First-principles data

InP, -2% [111] uniaxial strain
functional: LAK
E_strained − E_unstrained: 4.355 meV/atom
axial stress under uniaxial loading (tensile positive): -2.452 GPa

hexagonal La2O3 in P-3m1, +2.4% (0001) biaxial strain
functional: GGA-PBEsol
E_strained − E_unstrained: 12.25 meV/atom
half-trace of the in-plane stress tensor (compression negative): 5.071 GPa

NaLi2As in Fm-3m
functional: r²SCAN
B0: 37 GPa

hexagonal SeZn
functional: GGA-PBE
orientationally averaged effective hole mass (harmonic average): 0.256 m₀
observed: SeZn (zincblende, F-43m): hole mass = 0.6 m_e

C2SiZr in R3m
functional: GGA-PBE
conduction-band effective mass: 0.50 m₀

C2TaTiV in R3m
functional: r²SCAN
mean atomic volume: 11.6 Å^3/atom

cubic AsB in F-43m
functional: PBEsol on HSE06 bands + SOC
isotropically averaged electron mobility μe at room temperature: 1346 cm²/(V s)
300 K electron mobility averaged within the strain plane: 1346 cm²/(V s)
out-of-plane component of the electron mobility μn under in-plane strain (300 K): 1346 cm²/(V s)
orientation-averaged mobility of holes at room temperature: 2144 cm²/(V s)
mean in-plane hole mobility at room temperature (plane of strain): 2144 cm²/(V s)
out-of-plane hole mobility at room temperature (normal to the strain plane): 2144 cm²/(V s)

L12 Pd3Ti in Pm-3m
functional: GGA-PBE
mean atomic volume: 15.1 Å^3/atom
observed: volume = 13.94 Å³/atom (diffraction)

CMoTi in R3m, with the lattice vectors of WMoC
functional: GGA-PBEsol
electronic density of states near the Fermi level (within about 0.2 eV): 0.720 states/eV per atom
Fermi velocity averaged over the Fermi surface: 2.628 10⁵ m/s

rock-salt NZr
functional: PET-OMAD-S (machine-learned potential)
modulus of rigidity (Hill average): 134.1 GPa
Young's modulus (Voigt–Reuss–Hill average): 339.1 GPa
C11: 530.4 GPa
C12: 94.75 GPa
C44: 95.86 GPa
polycrystalline Poisson's ratio ν (Hill average): 0.265
observed: shear modulus = 157 GPa (cubic rocksalt), Young's modulus = 510 GPa (fcc), C11 = 471 GPa (rock salt), C12 = 88 GPa (295 K, neutron scattering), C44 = 138 GPa (295 K, neutron scattering), Poisson's ratio = 0.25

beta-cristobalite SiO2 in I-42d, +3% biaxial strain in the (001) plane, other dimensions held
functional: PET-OMAD-S (machine-learned potential)
E_strained − E_unstrained: 3.624 meV/atom
half-trace of the in-plane stress tensor (compression negative): 1.205 GPa

As2Mg2Sr in P-3m1
functional: GGA-PBEsol
softest optical mode frequency at q = 0 (negative if unstable): 106.3 1/cm
orientation-averaged phonon thermal conductivity at room temperature: 7.210 W m⁻¹ K⁻¹
phonon thermal conductivity κph in the plane normal to c at room temperature: 7.345 W m⁻¹ K⁻¹
lattice thermal conductivity parallel to c (300 K): 6.940 W m⁻¹ K⁻¹
average κL at room temperature (isotopically pure): 7.292 W m⁻¹ K⁻¹